CaMg(AsO4)(OH) [P212121], temperature: 300
functional: Boltzmann equation in the hybrid HSE06
average lattice thermal conductivity at 300 K (HSE06): 2.59 W/m-K
HSE06-BTE phonon thermal conductivity at 300 K, minimised over all directions: 2.29 W/m-K
ratio of κL along the most conductive direction to that along the least conductive at 300 K (Boltzmann transport, HSE06): 1.24
average fractional linewidth Γ/ω at T = 300 K from the HSE06 phonon BTE: 2.78 %
off-diagonal fraction κOD/κL at 300 K from phonon Boltzmann transport at the HSE06 level: 20.69 %

beta-Nb2N
functional: DFT-PBEsol
net spin moment: 0.00 μB/atom

Ba3MgTa2O9 [P-3m1]
functional: MPB, on r2SCAN with the gap of HSE06
lower wavelength bound of a waveguide's anomalous-dispersion regime: 586 nm

V3Si2O8 [Pc]
functional: r2SCAN+U
net spin moment: 0.00 μB/atom

BeAl2SiN4 [I-42m]
functional: DFT-r2SCAN
electronic dielectric permittivity εel (r2SCAN meta-GGA): 4.26

GaGeBr [Cmcm]
functional: DFT-r2SCAN
r2SCAN electron-phonon coupling constant λ at a doping of 0.1 holes per atom: 0.62
r2SCAN logarithmically averaged phonon energy ħω_log at a doping of 0.1 holes per atom: 12.5 meV
r2SCAN superconducting transition temperature from anisotropic theory with 0.1 holes per atom: 5.5 K
r2SCAN superconducting transition temperature at a doping of 0.1 holes per atom: 3.1 K

Na2MnCl4 (sodium manganese chloride) [Pbam], (111) surface plane
functional: DFT-r2SCAN
surface energy: 0.24 J m⁻²

Ag7Te2Br3 [Cmc21]
functional: strained cells' stresses (r2SCAN)
AMSET input longitudinal modulus: 49 GPa

wolframite-type ScNbO4 [P2/c]
functional: DFT-r2SCAN
κL along a at 300 K (BTE, r2SCAN): 8.80 W/m-K
κL along b at 300 K (r2SCAN, phonon BTE): 5.71 W/m-K
κph ∥ c (300 K, BTE, r2SCAN): 10.48 W/m-K
cutoff MFP giving half of the total lattice thermal conductivity at 300 K by the BTE with the r2SCAN meta-GGA: 22.7 nm
average lattice thermal conductivity κL at 300 K without isotope scattering (Boltzmann transport equation, r2SCAN): 8.34 W/m-K
four-phonon scattering rate of heat-carrying phonons normalized to their total rate at 300 K (Boltzmann equation, r2SCAN functional): 3.8 %

Y-U-Ni compound YU2Ni9 [R-3m]
functional: DFT-r2SCAN
largest site-resolved magnetic moment: 1.72 μ_B
magnetization: 0.00 T
abs((N_↑ − N_↓)/(N_↑ + N_↓)) at EF: 0.00 %
energy gain of the FM state over the most stable alternative spin configuration: -8 meV per magnetic atom

YHf2B6 (yttrium hafnium boride) [P6/mmm]
functional: DFT-r2SCAN
chroma √(a*² + b*²): 1
L* colour parameter: 73
CIE 1976 colour parameter b*: 0.5
smallest principal plasma frequency ħω_p: 3.37 eV
planar-surface αs: 50 %
visible light transmittance of a film 10 nm thick: 29 %

K4CdP2 (potassium cadmium phosphide) [R-3m]
functional: DFT-r2SCAN
volume: 36.1 Å^3/atom

(001)-oriented SrCaMn(PO4)2 surface [P-1]
functional: r2SCAN+U
surface energy: 0.63 J m⁻²

Na-Ag-Al compound NaAg3Al2 [P6/mmm]
functional: DFT-r2SCAN
crystallographic density Dx: 5.69 g/cc
energy relative to competing phases: 9 meV/atom
atomization energy per atom: 2.89 eV atom⁻¹
density of states at the Fermi energy: 0.28 per eV per atom

monoclinic TlInS2, spin polarization neglected
functional: r2SCAN+rVV10
crystallographic density Dx: 5.87 g/cc
atomization energy per atom: 3.45 eV atom⁻¹

ZnMo8O10 (zinc molybdenum oxide) [I41md]
functional: DFT-r2SCAN
bulk modulus: 232 GPa

YRu3B2 [P6/mmm]
functional: DFT-PBEsol
formation energy: -0.47 eV atom⁻¹

CdSiAsP [I212121]
functional: DFT-HSE06
Nv*K* for holes (HSE06): 1.0
mh* in the lightest direction (HSE06): 0.27 m_e
HSE06-calculated hole mass mh along the highest-mass direction: 0.53 m_e
smallest HSE06-calculated vertical energy distance from the hole band to the next band near the VB edge: 0.14 eV
assured hole Fermi surface complexity factor (HSE06): 1.0
assured m*_DOS,h (HSE06): 0.37 m_e

Gd3GaO6 (gadolinium gallium oxide) [Cmc21]
functional: Boltzmann equation in the hybrid HSE06
off-diagonal fraction κOD/κL at 300 K from phonon Boltzmann transport at the HSE06 level: 8.89 %
average fractional linewidth Γ/ω at T = 300 K from the HSE06 phonon BTE: 2.21 %

Th3WN6 (thorium tungsten nitride) [Cmc21], (110) surface plane
functional: DFT-r2SCAN
VBM depth below vacuum: 4.31 eV

In4GeSb2Te [I-42m]
functional: DFT-r2SCAN
crystallographic density Dx: 5.51 g/cc
energy relative to competing phases: -3 meV/atom

Ta4CN3 [Pm-3m]
functional: r2SCAN, with independent particles
k_film(248 nm): 1.21
index of refraction of the film at 248 nm: 2.13

ZrSn2 [Fddd]
functional: DFT-r2SCAN
crystallographic density Dx: 7.97 g/cc
energy relative to competing phases: -46 meV/atom
atomization energy per atom: 4.47 eV atom⁻¹
density of states at the Fermi energy: 0.34 per eV per atom

Cu2CdGeTe2S2 [C2]
functional: DFT-r2SCAN
crystallographic density Dx: 5.48 g/cc
energy relative to competing phases: 41 meV/atom
atomization energy per atom: 3.24 eV atom⁻¹

Ba3AsP2 [P-62m]
functional: DFT-HSE06
calculated Eg^dir: 1.28 eV
crystallographic density Dx: 4.42 g/cc
energy relative to competing phases: 12 meV/atom

W-Mn-Ni compound WMn2Ni9 [P4/mmm]
functional: DFT-r2SCAN
bulk modulus: 208 GPa

two-layer pseudowollastonite (CaSiO3) [C2/c]
functional: DFT-r2SCAN
bulk modulus: 89 GPa
measured: bulk modulus 76 GPa (single crystal, single-crystal XRD in diamond anvil cell to 13.6 GPa)

Lu2HgO4 [C2/m], temperature: 300, grain: 20
functional: Boltzmann equation in PET-MAD, on a structure that the potential relaxed and DFT didn't
orientationally averaged lattice thermal conductivity κ_lat with grain-boundary scattering (d = 20 nm, T = 300 K, ML potential, BTE): 2.09 W/m-K

Pd-Ag compound PdAg2 [C2/m]
functional: r2SCAN+rVV10
volume: 16.1 Å^3/atom

Na2CaP4O12 [P4/nbm], gap: HSE06, wavelength: 589, thickness: 500
functional: DFT-r2SCAN
calculated Kane energy at the minimum direct band gap: 0.00 eV

LaRh2B2C [I4/mmm]
functional: DFT-r2SCAN
line resistivity at 8 nm linewidth and 300 K (square cross-section, r2SCAN with any spin-orbit coupling correction): 28.4 μΩ cm
electron Drude lifetime τD at T = 300 K from r2SCAN, with spin–orbit correction if any: 15.6 fs
phonon-limited resistivity at 77 K from the Ziman formula (r2SCAN, including any spin-orbit correction): 2.20 μΩ cm
Drude plasma frequency calculated with r2SCAN: 4.45 eV
(1/ρ)(dρ/dT) of the phonon-limited resistivity at 300 K in r2SCAN with any SOC correction: 0.402 % per K
resistivity anisotropy ρ_max/ρ_min (r2SCAN, with any spin-orbit correction): 1.70

Ni-Zn compound NiZn3 [I4/mmm]
functional: DFT-r2SCAN
crystallographic density Dx: 8.42 g/cc
energy relative to competing phases: 33 meV/atom
atomization energy per atom: 2.44 eV atom⁻¹
density of states at the Fermi energy: 0.26 per eV per atom